Task: estimate the r²SCANh result for cubic Na$_{2}$WO$_{4}$ (space group #227).
Answer: formation energy -2.32 eV per atom
In experiments on it, the formation enthalpy is -1546.8 kJ/mol (cubic, 298 K).

Q: What does PBE give for Pd2ZrIn (space group Fm-3m)?
A: The formation energy is -0.70 eV per atom.

Task: estimate the r²SCAN0 result for monoclinic MgGa$_{2}$S$_{4}$ (space group #15).
Answer: formation energy -1.16 eV per atom

Q: What does r²SCAN-L give for tetragonal Hf$_{3}$Si$_{2}$ (space group #127)?
A: The formation energy is -0.74 eV per atom.

Q: What does r²SCANh give for B2 YAg?
A: The formation energy is -0.31 eV per atom.
When it is measured, the formation enthalpy is -53.6 kJ/mol.

Q: What does LDA give for CeRu2Si2 (space group I4/mmm)?
A: The formation energy is -0.85 eV per atom.

Task: estimate the r²SCAN, corrected for spin-orbit coupling result for NbFeSb (space group F-43m).
Answer: formation energy -0.25 eV per atom

Task: estimate the r²SCAN+U result for spinel CdCr$_{2}$O$_{4}$.
Answer: formation energy -2.12 eV per atom

Task: estimate the B3LYP result for orthorhombic ErBiW$_{2}$O$_{9}$ (space group #62).
Answer: formation energy -2.51 eV per atom

Q: What does PBE+U give for monoclinic CeMoO$_{4}$Cl (space group #7)?
A: The formation energy is -2.60 eV per atom.

Q: What does rVV10 give for cubic Hf3N4 (space group I-43d)?
A: The formation energy is -1.61 eV per atom.

Task: estimate the BEEF-vdW, with its ensemble's spread result for rhombohedral LuCo$_{3}$ (space group #166).
Answer: formation energy -0.20 eV per atom

Task: estimate the vdW-DF3-opt2 result for olivine-type Cd2GeO4 (space group Pnma).
Answer: formation energy -1.50 eV per atom

Q: What does PBE+D3 give for Ce3Al (space group P63/mmc)?
A: The formation energy is -0.12 eV per atom.
In the lab, it shows a formation enthalpy of -110 kJ/mol, or -0.28 eV per atom (give or take 0.02, at 300 K, by direct isoperibol calorimetry).

Task: estimate the AM05 result for B2 HfRu (space group #221).
Answer: formation energy -0.76 eV per atom
As measured, it has a formation enthalpy of -183.6 kJ/mol (calorimetry).

Q: What does PBE+D3 give for orthorhombic Ag$_{8}$SnSe$_{6}$ (remark: it relaxed far from the starting structure)?
A: The formation energy is -0.10 eV per atom.
In the lab, it shows a formation enthalpy of -320.4 kJ/mol (298 K, EMF).

Q: What does B3LYP give for tetragonal PtS?
A: The formation energy is -0.64 eV per atom.
Experimentally, it has a formation enthalpy of -19.7 kcal/mol, or -0.427 eV/atom (298 K).

Q: What does PBE give for K2CuNbS4 (space group Fddd)?
A: The formation energy is -1.08 eV per atom.

Task: estimate the B3LYP result for monoclinic RbAuI$_{3}$ (space group #12) (remark: it relaxed far from the starting structure).
Answer: formation energy -0.82 eV per atom

Q: What does OFR2 give for Tl2Te (space group C2/c)?
A: The formation energy is -0.32 eV per atom.
In experiments on Tl2Te (C2/c), the formation enthalpy is -19.2 kcal/mol (298 K).

Q: What does PBE give for triclinic Tl$_{4}$Nb$_{2}$S$_{11}$ (space group #2)?
A: The formation energy is -0.57 eV per atom.

Task: estimate the HSE06 result for CaCl2-type CaBr$_{2}$.
Answer: formation energy -2.22 eV per atom
Experiment gives it a formation enthalpy of -683 kJ/mol (298.15 K, solution calorimetry).

Task: estimate the SCAN result for stannite Cu2CdSnSe4 (space group I-42m).
Answer: formation energy -0.40 eV per atom

Task: estimate the optB86b-vdW result for monoclinic NaSbS$_{2}$.
Answer: formation energy -0.75 eV per atom